Simulation summary

Within r²SCAN+U, NiGaO3 in R3, No. 146 is found to have a mean atomic volume of 9.4 Å^3/atom.
Within DFT-r2SCAN, Mn3Fe2SiC in Fd-3m, No. 227 is found to have a mean atomic volume of 11.2 Å^3/atom.
Na2NiSc2O5 in R3m, No. 160 was studied in DFT-r2SCAN, where its mean atomic volume equals 11.2 Å^3/atom.
Within DFT-r2SCAN, InMoO in P-3, No. 147 is found to have a mean atomic volume of 16.7 Å^3/atom.
Mg7MnV2O10 in C2/m, No. 12 was studied in r²SCAN+U, where its mean atomic volume equals 9.6 Å^3/atom.
RhSbTeO6 in P2_1, No. 4 was studied in r²SCAN+rVV10, where its mean atomic volume equals 12.0 Å^3/atom.
α-cobaltous sulfate was studied in r²SCAN+U, where its mean atomic volume equals 11.2 Å^3/atom. In experiments on CoSO4 (Pnma), the volume is 11.45 Å³/atom (diffraction).
Within r²SCAN+U+rVV10, TiO(SO3) in I-4, No. 82 is found to have a mean atomic volume of 13.0 Å^3/atom.